DFT results

We ran PBE on ordered Mg₀.₇₅Zn₀.₂₅O (Imma, orthorhombic) and found that its formation energy from the elements is -2.37 eV/atom.
When AlGaMgO₄ (R3m, rhombohedral) is calculated with SevenNet-0 (machine-learned potential), the formation energy from the elements is -2.42 eV/atom.
We ran r2SCAN on TaNb2N3 (I4/mmm) and found that its formation energy from the elements is -1.11 eV/atom.
We ran PBE on K₄SbNbO₆ (P3, trigonal) and found that its formation energy from the elements is -1.81 eV/atom.
When Mn3IrAl3Sn (P-6m2) is calculated with MACE-MPA-0 (machine-learned potential), the formation energy from the elements is -0.11 eV/atom.
When Mn₃SnC (P4̄m2, tetragonal) is calculated with LAK (remark: doubtful: it includes the strain energy of another functional's geometry), the formation energy from the elements is 0.21 eV/atom.
We ran PBE on Pb₂HfSnO₆ (P4/mmm, tetragonal) (remark: doubtful: it includes the strain energy of another functional's geometry) and found that its formation energy from the elements is -1.93 eV/atom.
We ran LAK on RuO2 (Fm-3m) (remark: doubtful: it includes the strain energy of another functional's geometry) and found that its formation energy from the elements is -1.21 eV/atom. Experimentally, RuO2 (P42/mnm) has a formation enthalpy of -305.1 kJ/mol (298 K, Kubaschewski thermochemical tables).
When Y₂HfSiO₇ (Cm, monoclinic) is calculated with PBEsol, the formation energy from the elements is -3.37 eV/atom.
We ran SCAN on Cu₂ZnSnS₄ (Pmn2₁, orthorhombic) (remark: doubtful: it includes the strain energy of another functional's geometry) and found that its formation energy from the elements is -0.55 eV/atom. Experiment gives Cu2ZnSnS4 (I-4) a formation enthalpy of -468 kJ/mol (at 298 K, by reaction calorimetry from simple sulphides).
When InGa₅As₃P₃ (P3m1, trigonal) is calculated with LDA, the formation energy from the elements is -0.30 eV/atom.
When ordered AlP₀.₅As₀.₅ (R3m, rhombohedral) is calculated with LDA (remark: doubtful: it includes the strain energy of another functional's geometry), the formation energy from the elements is -0.54 eV/atom.
We ran PBE+U on Cu₂CoO₃ (P2₁/m, monoclinic) and found that its formation energy from the elements is -1.00 eV/atom.
We ran r2SCAN on Sc₄IrCuZn₂ (R3̄m, rhombohedral) and found that its formation energy from the elements is -0.59 eV/atom.
When CdSnSi2O7 (C2) is calculated with revPBE, the formation energy from the elements is -1.91 eV/atom.
We ran LDA on ordered Hf₀.₅Ti₀.₅O₂ (Pmc2₁, orthorhombic) and found that its formation energy from the elements is -3.52 eV/atom. In experiments on HfTiO4 (orthorhombic alpha-PbO2 type, disordered, Pbcn), the formation enthalpy is -2034 kJ/mol (powder, 298 K, oxide-melt solution calorimetry with tabulated oxide enthalpies).